Task: estimate the GGA-PBEsol result for TiNbCN (R3m).
Answer: volume per atom 10 Å³ per atom

Q: What does SevenNet-l3i5 (machine-learned potential) give for MnFe2Sn (P4/mmm) (remark: doubtful: it relaxed to a cell whose proportions differ from the given one's by over 8%)?
A: The volume per atom is 13 Å³ per atom.

Q: What does GGA-PBEsol give for arsenopyrite iron arsenide sulfide (under biaxial strain of -2% in the (100) plane)?
A: The volume per atom is 14 Å³ per atom.
In experiments on unstrained FeAsS (P21/c), the volume is 14.62 Å³/atom (diffraction).

Q: What does GGA-PBE give for RuPdZnPb (P4mm) (under biaxial strain of -0.8% in the (001) plane)?
A: The volume per atom is 17 Å³ per atom.

Task: estimate the PET-OMAD-S (machine-learned potential) result for Cu6InSn (P4/mmm).
Answer: volume per atom 14 Å³ per atom

Task: estimate the GGA-PBE result for Ge7Si5 (Cm).
Answer: volume per atom 22 Å³ per atom

Q: What does LAK give for cubic magnesium dioxide (under biaxial strain of +1% in the (110) plane)?
A: The volume per atom is 10 Å³ per atom.

Q: What does GGA-PBEsol give for ordered Ga0.5Al0.5Sb (Pmc2_1)?
A: The volume per atom is 29 Å³ per atom.

Q: What does optB88-vdW give for Ge2Sb2Se5 (Cm) (+0.8% biaxial strain in the (010) plane)?
A: The volume per atom is 28 Å³ per atom.

Task: estimate the r2SCAN+D3(BJ) result for SiPCl (P1).
Answer: volume per atom 26 Å³ per atom

Q: What does GGA-PBE give for zinc-blende AlP (F-43m)?
A: The volume per atom is 21 Å³ per atom.

Q: What does PET-OMat-S+D3(BJ) (machine-learned potential) give for ordered Mg0.5Zn0.5Te (P3m1)?
A: The volume per atom is 31 Å³ per atom.

Q: What does EAM (force field) give for Co9PtNi2 (P4/mmm) (under biaxial strain of +4.5% in the (001) plane)?
A: The volume per atom is 11 Å³ per atom.

Task: estimate the GGA-PBE result for ordered Sc0.8In0.2N (C2/m) (ε_[100] = +2%, uniaxial).
Answer: volume per atom 12 Å³ per atom

Task: estimate the PET-OMAD-S (machine-learned potential) result for Pb6SSe3Te2 (Pm).
Answer: volume per atom 30 Å³ per atom

Task: estimate the DFT-LDA result for GeSi7 (Amm2) (+0.5% biaxial strain in the (100) plane).
Answer: volume per atom 20 Å³ per atom

Task: estimate the PET-MAD-S 1.6 (machine-learned potential) result for ordered InP0.25As0.75 (Pmm2).
Answer: volume per atom 28 Å³ per atom

Q: What does PBE+U give for LuScFe2O6 (P1)?
A: The volume per atom is 12 Å³ per atom.

Q: What does MACE-MPA-0 (machine-learned potential) give for AgPd2AuSn2 (P3m1)?
A: The volume per atom is 19 Å³ per atom.

Q: What does PBE+D3(BJ) give for Cd2PbZnO4 (Amm2) (at 6 GPa)?
A: The volume per atom is 13 Å³ per atom.

Q: What does GGA-PBEsol give for LiAgTaNbO6 (R3)?
A: The volume per atom is 11 Å³ per atom.

Q: What does optB88-vdW give for RuNi (R-3m)?
A: The volume per atom is 13 Å³ per atom.

Q: What does PET-MAD-S 1.6+D3(BJ) (machine-learned potential) give for ZrSnS2Se2 (P3m1) (-1% uniaxial strain along [1-100])?
A: The volume per atom is 24 Å³ per atom.

Q: What does rev-vdW-DF2 give for ordered W0.5Mo0.5Te2 (P-3m1) (under biaxial strain of +1.5% in the (0001) plane)?
A: The volume per atom is 26 Å³ per atom.